crystal, symmetry, case, measured, method, remark, result
monoclinic Sr₂Rh₂Ga₃, C2/m, -, -, r2SCAN, -, DOS within ~0.4 eV of E_F 0.420 states/eV per atom
trigonal Cd₅ZnSe₄Te₂, P3m1, "P on the Se site (site 2 of 4), on 1 of 16 sublattice sites", -, PBEsol, -, calculated max. energy gap near E_F 0.367 eV; calculated ε(lowest unoccupied) − ε(highest occupied) 0.000 eV
trirutile NiTa₂O₆, -, -, "ordered moment 1.6 μB (for Ni, 1.5 K, neutron powder diffraction)", SOGGA, -, maximum site-projected spin moment 1.549 Bohr magnetons
orthorhombic SiS₂, -, "Li on the Si site, on 1 of 12 sublattice sites", -, r2SCAN+D3(BJ), doubtful: a label or description may not fit the structure that was computed, "doped-site bond distance d_avg, averaged over the 4 nearest neighbours 2.483 angstrom"
Y6NiIn2, P-62m, -, -, vdW-DF3-opt1, -, DOS within ~0.4 eV of E_F 1.365 states/eV per atom
tetragonal Ca₂Pd₄Ga₃Sb, P4̄m2, -, -, r2SCAN, -, DOS within ~0.4 eV of E_F 0.428 states/eV per atom
BaCaBiBr, R-3m, "neutral Bi vacancy, 32-atom cell", -, r2SCAN, -, calculated max. energy gap near E_F 0.595 eV; calculated ε(lowest unoccupied) − ε(highest occupied) 0.000 eV
monoclinic SrPt₂InSb, P2₁/m, -, -, HSE06, doubtful: it includes the strain energy of another functional's geometry, formation energy per atom -0.89 eV per atom
orthorhombic GdPd₂Ge₂, Fmmm, -, -, HISS, -, magnetic moment per atom 1.43 μ_B/atom
(101̄1) rhombohedral Zr₅C₄ surface, R3̄m, 11.5 Å slab, -, r2SCAN, -, WF 3.25 eV
CsMgTlTe2, C2/m, "(010) surface, 9.4 Å film", -, HSE06, -, CBM depth below vacuum 2.14 eV
orthorhombic SrAu₂SnS₄, I222, -, -, PET-OMat-S+D3(BJ) (machine-learned potential), -, formation energy per atom -0.77 eV per atom
triclinic Ge₂SnSi₃C₆, P1, -, -, r2SCAN, -, average distance between Sn and its 2 nearest neighbours 2.166 angstrom
(100) tetragonal SrRhCoSi₂ surface, I4̄m2, 6.0 Å slab, -, HSE06, doubtful: it includes the strain energy of another functional's geometry, surface energy 1.60 J/m2
orthorhombic Sc₄Sb₃Te, Cmmm, -, -, r2SCAN, -, formation energy per atom -1.20 eV per atom
monoclinic CdSn₂I₆, C2/m, "neutral native I interstitial, 27-atom cell, chemical potentials of the pure elements", -, HSE06+D3(BJ), doubtful: it includes the strain energy of another functional's geometry, formation energy 0.66 eV
orthorhombic PtNiCu₃, Imm2, -, -, PBEsol, -, formation energy per atom -0.03 eV per atom
(010) monoclinic Ni₃Cu surface, C2/m, 7.4 Å slab, -, vdW-DF2, -, DOS within ~0.2 eV of E_F 1.292 states/eV per atom; spin polarization near the Fermi level -71.07 %; maximum site-projected spin moment 0.635 Bohr magnetons
chalcopyrite CuAlS₂, -, "Pt on the Cu site, on 1 of 8 sublattice sites", -, rVV10, doubtful: it includes the strain energy of another functional's geometry, substitutional energy 1.85 eV
cubic BaRuIn₃, Pm3̄m, "neutral Ru monovacancy, 40 atoms/cell", -, r2SCAN, -, DOS within ~0.4 eV of E_F 0.484 states/eV per atom
tetragonal Fe₂Co₃Pt₅, P4/mmm, -, -, EAM (force field), -, bulk modulus 225 GPa
tetragonal SrFe₂P₄, I4/mmm, -, -, r2SCAN+rVV10, -, DOS within ~0.4 eV of E_F 0.526 states/eV per atom
cubic Ni₃In₇, Im3̄m, "neutral In monovacancy (4-fold site), 40-atom simulation cell, Ni-rich chemical potentials", -, PET-OMat-S (machine-learned potential), -, formation energy 1.32 eV
(100) tetragonal La₃Fe₂N₃P₂ surface, I4/mmm, 3.8 Å slab, -, r2SCAN, -, nearest-neighbor distance averaged over all atoms 2.093 angstrom; slab thickness d between the centres of the outermost atoms 3.419 angstrom; shortest nearest-neighbor distance 1.739 angstrom